Calculated properties

At the DSH level, FrAu2CuSe2 [C2/m] (+1% uniaxial strain along [010]) shows a calculated minimum direct energy gap of 3.357 eV.
At the PET-OMAD-S (machine-learned potential) level, ordered Sn0.2Si0.8 [Imma] (remark: without LO-TO splitting) shows an ω_max(Γ) of 483 cm-1.
At the DFT-r2SCAN level, Ti3Ta2NbW3Al3 [Cmm2] shows a ρ of 10.36 g/cm^3, a mean NN distance of 2.755 Å, an a-axis length of 4.640 Å, a lattice constant b of 13.92 Å, a unit-cell edge length c of 6.109 Å and a mean bond length at the Nb site for 14-fold coordination of 2.968 Å.
At the DD-r²SCANH level, Sc2AlF9 [P-3m1] ((0001)-plane biaxial strain: -2.4%) shows a calculated band gap Eg of 13.36 eV.
At the DFT (LDA) level, BaSiF6 [Fm-3m] shows a calculated minimum direct energy gap of 6.757 eV.
According to DFT-HSE06, SrMg2H6 [P-31m] (-2.25% biaxial strain in (11-20), no Poisson relaxation) has a calculated minimum direct energy gap of 3.966 eV, an elastic strain energy of 3.872 meV atom⁻¹ and an average in-plane normal stress (+ tensile, − compressive) of -2.207 GPa.
At the DFT-PBEsol level, CdSn4Te5 [I4/mmm] shows a C33 of 125.8 GPa, a C44 of 13.66 GPa, a Poisson's ratio νH in the Hill approximation of 0.271, an aggregate compressional wave velocity VP of 3.509 km/s, a transverse acoustic velocity vT in polycrystalline form of 1.966 km/s and a Debye temperature (elastic) of 209.2 K.
At the RS-DDH level, rhombohedral Bi2Te3 (-3% [11-20] uniaxial strain) shows a calculated band gap Eg of 0.68 eV. In the lab, unstrained Bi2Te3 (rhombohedral tetradymite, R-3m) shows a band gap of 0.15 eV (spectroscopy).
At the PET-OMAD-S (machine-learned potential) level, In2GaSb2As [P3m1] shows a VRH shear modulus G of 21.54 GPa, a VRH-averaged elastic modulus E of 55.75 GPa, a C11 of 77.44 GPa, a C12 of 28.41 GPa, a C13 of 27.12 GPa and a C33 of 85.81 GPa.
At the DFT-r2SCAN level, ordered SrMnSn0.5Ge0.5 [Imma] (remark: not the ground state; doubtful) shows a V/N of 26.8 Å^3/atom.
At the DFT-HSE06 level, InI [Cmcm] shows a calculated minimum direct energy gap of 1.873 eV.
At the DFT-PBEsol level, InB2N3 [P3m1] shows a C44 of 97.40 GPa, a Poisson's ratio νH in the Hill approximation of 0.290, an aggregate compressional wave velocity VP of 8.170 km/s, a transverse acoustic velocity vT in polycrystalline form of 4.445 km/s and a Debye temperature (elastic) of 719.0 K.
At the DFT-PBEsol level, Ba2ZnF6 [P-3m1] (-1.5% uniaxial strain along [0001]) shows a V/N of 14.2 Å^3/atom.
According to rVV10, Ta2CdCl6 [C2/m] has a ρ of 5.262 g/cm^3, a mean NN distance of 2.546 Å, an a-axis length of 13.30 Å, a lattice constant b of 3.220 Å, a unit-cell edge length c of 10.13 Å and an angle β between the conventional lattice vectors a and c of 91.12 °.
According to r²SCAN+rVV10, NiSn [P6_3/mmc] has a V/N of 16.8 Å^3/atom. Measurements on it find a volume of 18.18 Å³/atom (diffraction).
According to PET-OMAD-S (machine-learned potential), Mg3Zn3Se5Te [P3m1] has a bulk elastic modulus of 51 GPa.